Compound	Symmetry	Case	Theory	Remark	E_vac − E_VBM [eV]	measured
Tl3In2I5	C2/m	(100) surface, 14.0 Å film	HISS	doubtful: the cells may differ in a second way, such as a distortion that only some of them made, so their differences needn't come from the stated change	5.95	-
GaAlNAs	Pmn21	(100) surface, 13.9 Å film	r²SCAN	-	5.03	-
InSbSSe2	-	neutral point defect Va_Se (next to 3 Sb) in a sheet, 35-atom host supercell	SCAN+rVV10	doubtful	5.41	-
NbS2Br2	-	point defect Te_Br in a sheet, 1 of 12 replaced	sX-LDA	doubtful	6.12	-
SrZrO3	C2/c	(001) surface, 8.3 Å film	HSE	-	6.82	-
monoclinic lead sesquioxide (Pb2O3)	No. 14	(001) surface plane, 10.8 Å thick layer	HISS	-	6.71	-
(11-20)-oriented trigonal CaMg2PBi surface	No. 156	8.9 Å thick layer	HSE	-	4.52	-
SrO4Cl2	-	neutral O vacancy in a sheet, 28-atom cell	HSE03	doubtful	5.88	-
(010)-oriented monoclinic Cs2BeO2 surface	No. 12	5.9 Å thick layer	r²SCAN	-	2.85	-
LaBiO3	P21/c	(010) surface, 9.5 Å film	GGA-PBEsol	-	4.83	-
(11-20)-oriented rhombohedral ordered Cd0.2Hg0.4Zn0.4S surface	No. 160	8.0 Å thick layer	HSE	-	6.45	-
zinc telluride (ZnTe)	-	(110) surface plane, 8.6 Å thick layer	HSE06@PBE	-	5.69	ionisation energy = 5.76 eV ((110) face)